DFT results

compound	space group	case	theory	remark	result	experiment
cubic Ba3InO	Pm-3m	under biaxial strain of +3% in the (001) plane	BLYP	-	volume 36.7 Å³ per atom	-
monoclinic ordered SrZn0.5Cd1.5GeSi	C2	-	DFT (r2SCAN)	-	density of states within about 0.2 eV of the Fermi level 0.207 states/eV per atom	-
Al3Ga2N4P	Imm2	-	DFT (r2SCAN)	doubtful	hole mass (harmonic mean over directions) 0.392 m_e	-
rhombohedral ordered Cd0.6Zn0.4S0.6Se0.4	R3m	-	DFT (PBEsol)	doubtful	mean electronic relative permittivity 6.895; mean lattice thermal conductivity at 300 K 8.830 W/(m K); lattice thermal conductivity across the c axis at 300 K 9.526 W/(m K); lattice thermal conductivity along the c axis at 300 K 7.438 W/(m K); mean lattice thermal conductivity at 300 K with a single isotope of each element 9.136 W/(m K); long-wavelength refractive index (mean over directions) 2.626	-
triclinic CuO6Sc3	P-1	-	SevenNet-l3i5+D3(BJ) (machine-learned potential)	-	bulk modulus 169 GPa	-
trigonal AlGa2PSb2	P3m1	-	DFT (r2SCAN)	-	hole mass (harmonic mean over directions) 0.140 m_e	-
tetragonal CoNi5	P4/mmm	uniaxial strain ε = -1.6% along [110]	PBEsol+DMFT	-	largest lasting moment of a d shell in the paramagnet 1.148 μB; largest instantaneous moment of a d shell 1.719 μB; mass enhancement of the quasiparticles 2.411	-
rhombohedral MgNZr2	R-3m	-	DFT (PBEsol)	-	volume 17.6 Å³ per atom	-
orthorhombic Sb2SnSrZn	Cmc21	-	PET-MAD-S 1.6 (machine-learned potential)	-	lowest optical phonon at the zone centre (negative if imaginary) 42.61 cm⁻¹	-
rhombohedral CoO12Y6	R-3	cell parameters taken from Sc6CoO12	SevenNet-l3i5 (machine-learned potential)	without LO-TO splitting	highest zone-center phonon 673 cm⁻¹	-
D022 Al3Ta	-	-	HISS+SOC	-	density of states within about 0.2 eV of the Fermi level 0.101 states/eV per atom	-
tetragonal LiNaO4Te	I-4	uniaxial strain ε = +1.6% along [110]	evGW0@r2SCAN	-	calculated band gap 6.79 eV	-
In2Ga3N5	Imm2	-	GFN1-xTB (tight binding)	-	volume 14.4 Å³ per atom	-
wurtzite BeO	-	-	PBEsol+D3(BJ)	-	lowest optical phonon at the zone centre (negative if imaginary) 324.5 cm⁻¹; mean electronic relative permittivity 3.125; long-wavelength refractive index (mean over directions) 1.768; birefringence (extraordinary less ordinary index) 0.019	electronic permittivity 2.95 (square of refractive index), refractive index 1.724 (at 589 nm), size of the birefringence 0.014 (single crystal)
rhombohedral AgBiCl6Li2	R3	-	PET-MAD-S 1.6+D3(BJ) (machine-learned potential)	-	bulk modulus 28 GPa	-
rhombohedral CKO3	R-3c	-	HISS	-	bulk modulus 17 GPa	-
1T-Gd2CCl2	P-3m1	-	SevenNet-l3i5+D3(BJ) (machine-learned potential)	-	lowest optical phonon at the zone centre (negative if imaginary) 70.31 cm⁻¹	-
monoclinic AgAuC6CuNa3	Cm	-	hybrid DFT (HSE06)	-	density 3.817 g/cm³; mean distance to the nearest neighbour 1.788 Å; lattice constant a 11.64 Å; lattice constant b 5.348 Å; lattice constant c 7.432 Å; β of the conventional cell 106.6 °	-
monoclinic LiMnO2	C2/m	-	DFT (r2SCAN)	not the ground state	mean distance from the Li site to its 2 nearest neighbours 2.092 Å	-
hexagonal BiCuSn	P63mc	at 1 GPa	hybrid DFT (HSE06)	doubtful: it relaxed to a cell whose proportions differ from the given one's by over 8%	lowest optical phonon at the zone centre (negative if imaginary) 36.80 cm⁻¹	-
trigonal In2Se	P-3m1	cell parameters taken from In2Te	r2SCAN+D3(BJ)	doubtful	mean Fermi velocity 5.347 10⁵ m/s	-
O2Ti-II	-	under biaxial strain of -0.5% in the (001) plane	PBEsol+DMFT	-	largest lasting moment of a d shell in the paramagnet 0.000 μB; largest instantaneous moment of a d shell 1.155 μB	-
orthorhombic La4O4Se3	Amm2	under biaxial strain of -2.4% in the (010) plane	r2SCAN+D3(BJ)	-	calculated smallest direct gap 1.456 eV	unstrained La4O4Se3 (Amm2): band gap 1.89 eV (diffuse reflectance)
orthorhombic MoN4Nb2Ti	Pmm2	-	PET-OMAD-S (machine-learned potential)	-	volume 10.0 Å³ per atom	-
monoclinic Mo2Nb5V	C2	-	PET-OMat-S (machine-learned potential)	-	lowest optical phonon at the zone centre (negative if imaginary) 147.3 cm⁻¹	-
GaAl4As5	R3m	-	DFT (r2SCAN)	-	lattice constant a 4.014 Å; lattice constant c 49.15 Å; density 4.012 g/cm³; mean distance to the nearest neighbour 2.457 Å	-
rock salt MoN	-	-	DFT (PBEsol)	-	density 9.233 g/cm³; mean distance to the nearest neighbour 2.146 Å; lattice constant a 4.293 Å; mean distance from the Mo site to its 6 nearest neighbours 2.146 Å	MoN (B1 (rock-salt), Fm-3m): a = 4.22 Å (sputtered film, x = 1.0 in MoNx, X-ray diffraction); MoN (hexagonal): density 9.18 g/cm³ (theoretical (full) density)
tetragonal BDyPtRh2	P4/mmm	-	PBEsol+U	-	volume 14.6 Å³ per atom	-
orthorhombic BiCsLi4RbSb	Pmm2	-	hybrid DFT (HSE06)	-	density 3.788 g/cm³; mean distance to the nearest neighbour 3.002 Å; lattice constant a 4.834 Å; lattice constant b 7.526 Å; lattice constant c 6.951 Å; mean distance from Sb to its 6 nearest neighbours 2.808 Å	-
tetragonal Hf2MgPd3	P4/mmm	-	PET-OMat-S (machine-learned potential)	-	volume 18.0 Å³ per atom	-
monoclinic ordered Mg0.5Hg0.5SnSe2	P2/m	-	PET-OMAD-S (machine-learned potential)	-	volume 23.9 Å³ per atom	-
tetragonal Na2O4RbSb	I-42m	under biaxial strain of +1% in the (001) plane	r2SCAN+D3(BJ)	-	lowest optical phonon at the zone centre (negative if imaginary) 107.8 cm⁻¹; mean electronic relative permittivity 2.725; long-wavelength refractive index (mean over directions) 1.651; birefringence (extraordinary less ordinary index) 0.017	-